Simulation summary

When hexagonal InAs (No. 186) (on the lattice of InSb) is calculated with r²SCAN, the lowest optical phonon frequency at Γ (imaginary shown as negative) is 50.49 cm-1.
When cubic HfB<sub>12</sub> (No. 225) is calculated with PET-OMat-S (machine-learned potential), the G<sub>H</sub> is 209.4 GPa, the E<sub>Hill</sub> is 487.3 GPa, the elastic tensor component C<sub>11</sub> is 443.9 GPa, the elastic tensor component C<sub>12</sub> is 140.2 GPa, the elastic tensor component C<sub>44</sub> is 259.7 GPa and the VRH Poisson's ratio is 0.164.
We ran GGA-PBEsol on trigonal RbHgTlCl<sub>6</sub> (No. 149) and found that its elastic tensor component C<sub>33</sub> is 12.54 GPa, its elastic tensor component C<sub>44</sub> is 5.76 GPa, its VRH Poisson's ratio is 0.367, its polycrystalline P-wave velocity is 2.244 km/s, its transverse acoustic velocity v<sub>T</sub> in polycrystalline form is 1.029 km/s and its θ<sub>D</sub> from the mean sound velocity is 108.5 K.
When La2AsN (R-3m) is calculated with MACE-MPA-0+D3(BJ) (machine-learned potential), the average volume per atom is 22.7 Å^3/atom.
When orthorhombic MnCo<sub>3</sub>Te<sub>2</sub>Se<sub>2</sub> (No. 35) is calculated with r²SCAN (remark: doubtful), the formation energy is -0.18 eV per atom.
When tetragonal Hf<sub>5</sub>Ag<sub>3</sub> (No. 123) is calculated with PET-OMat-S (machine-learned potential), the bulk modulus is 108 GPa.
We ran r²SCAN+rVV10 on rhombohedral Pb<sub>4</sub>SnS<sub>3</sub>Te<sub>2</sub> (No. 160) and found that its crystallographic density D<sub>x</sub> is 7.490 g cm⁻³, its mean NN distance is 3.016 Å, its a is 4.340 Å, its c-axis length is 52.96 Å and its mean distance d<sub>avg</sub> of the 6 nearest atoms from the Pb site is 3.077 Å.
We ran HSE on MnTe2 (Cmce) and found that its mean density of states in a window of roughly ±0.2 eV centred on E<sub>F</sub> is 0.356 states/eV per atom, its spin polarization P close to the Fermi level is 67.33 % and its highest spin moment of any atom is 3.990 μB. Measurements on MnTe2 (pyrite, Pa-3) find an ordered moment of 5 μB (for Mn).
We ran r²SCAN on cation-ordered rock-salt Li<sub>3</sub>NbO<sub>4</sub> and found that its onset energy of strong light absorption (abs. coeff. 10/μm) is 4.934 eV, its R at 589 nm is 12.65 %, its index of refraction at 589 nm is 2.104, its optical extinction coefficient at a wavelength of 589 nm is 0.000, its index of refraction at 193 nm is 1.717 and its optical extinction coefficient at a wavelength of 193 nm is 1.257.
We ran PET-OMat-S (machine-learned potential) on tetragonal Pt<sub>5</sub>AuP (No. 123) and found that its formation energy is -0.19 eV per atom.
We ran HLE16 on cubic PbHfSe<sub>3</sub> (No. 221) and found that its birefringence Δn (n<sub>e</sub> − n<sub>o</sub>) is 0.000.
When alpha-WCl<sub>6</sub> (+6.75% shear strain between [1-100] and [11-20]) is calculated with HSE06+D3, the calculated VBM–CBM gap is 2.72 eV.
We ran HSE12 on rhombohedral MgPb<sub>4</sub>S<sub>3</sub>Se<sub>2</sub> (No. 160) and found that its calculated E<sub>g</sub>^dir is 1.831 eV and its m<sub>h</sub>* (harmonic average over directions) is 0.885 m0.
When tetragonal HfPd (No. 129) (+3% biaxial strain in the (110) plane) is calculated with LDA, the calculated VBM–CBM gap is 0.00 eV.
When Pt5S (C2/m) is calculated with HSE, the calculated VBM–CBM gap is 0.00 eV.
We ran r²SCAN on rhombohedral NiCuCl<sub>6</sub> (No. 148) and found that its calculated VBM–CBM gap is 0.00 eV.
When orthorhombic CsPo (No. 55) (+2% biaxial strain in the (001) plane) is calculated with HSE, the a is 6.458 Å, the length of lattice vector b is 12.11 Å, the c-axis length is 5.181 Å, the crystallographic density D<sub>x</sub> is 5.602 g cm⁻³, the mean NN distance is 3.468 Å and the d<sub>min</sub>(Po–first shell) is 2.980 Å.
We ran PBE0 on monoclinic H<sub>4</sub>CrO<sub>2</sub>Cl<sub>2</sub> (No. 12) (spins parallel) and found that its highest spin moment of any atom is 3.700 μB.
When triclinic C<sub>18</sub>H<sub>10</sub>Cl<sub>2</sub>O<sub>2</sub>S<sub>2</sub> (No. 2) is calculated with r²SCANh, the calculated E<sub>g</sub>^dir is 2.021 eV. As measured, it has an optical gap of 2.08 eV (295 K, optical spectroscopy).
We ran rev-vdW-DF2 on tetragonal In<sub>2</sub>SnF<sub>4</sub> (No. 139) (on the lattice of In2PbF4) and found that its median optical transition energy E<sub>med</sub> is 4.014 eV.
When ZnHg2S2Se (Cmc21) is calculated with r²SCAN, the formation energy is -0.44 eV per atom.
When rhombohedral K<sub>5</sub>AuAs<sub>2</sub> (No. 166) is calculated with r²SCAN, the elastic tensor component C<sub>33</sub> is 54.16 GPa, the elastic tensor component C<sub>44</sub> is 4.09 GPa, the VRH Poisson's ratio is 0.323, the polycrystalline P-wave velocity is 3.032 km/s, the transverse acoustic velocity v<sub>T</sub> in polycrystalline form is 1.551 km/s and the θ<sub>D</sub> from the mean sound velocity is 163.4 K.
When Co2Fe5Pd (Imm2) is calculated with HSE, the calculated VBM–CBM gap is 0.00 eV.
When trigonal CsCdCoH<sub>6</sub> (No. 149) (at 3 GPa) is calculated with AM05, the average volume per atom is 12.5 Å^3/atom.
We ran HISS on trigonal Ta<sub>2</sub>W<sub>3</sub>Mo<sub>4</sub> (No. 164) and found that its average volume per atom is 15.9 Å^3/atom.
We ran PET-OMat-S (machine-learned potential) on monoclinic Co<sub>3</sub>CuAl<sub>4</sub> (No. 10) and found that its lowest optical phonon frequency at Γ (imaginary shown as negative) is 101.1 cm-1.
We ran GGA-PBEsol on monoclinic Na<sub>2</sub>PdNiO<sub>4</sub> (No. 10) (spins parallel) and found that its calculated VBM–CBM gap is 0.00 eV.
We ran vdW-DF2 on orthorhombic Co<sub>3</sub>PdPt<sub>2</sub> (No. 38) (no spin) and found that its mean density of states in a window of roughly ±0.4 eV centred on E<sub>F</sub> is 2.360 states/eV per atom.
When orthorhombic LuScNb<sub>2</sub>Si<sub>2</sub> (No. 46) is calculated with r²SCAN (remark: doubtful: the cells may differ in a second way, such as a distortion that only some of them made, so their differences needn't come from the stated change), the ΔE vs. P4mm order is -3.416 meV/atom.
We ran vdW-DF-cx on tetragonal V<sub>4</sub>CoNi<sub>4</sub> (No. 139) (remark: doubtful: it includes the strain energy of another functional's geometry) and found that its formation energy is -0.14 eV per atom.
We ran GGA-PBEsol on orthorhombic BaSrAl<sub>4</sub>Te<sub>4</sub>Se<sub>4</sub> (No. 21) and found that its formation energy is -1.03 eV per atom.
When NaLi2Rh3S6 (R-3) is calculated with HSE (remark: doubtful), the electron effective mass m* is 0.56 m0.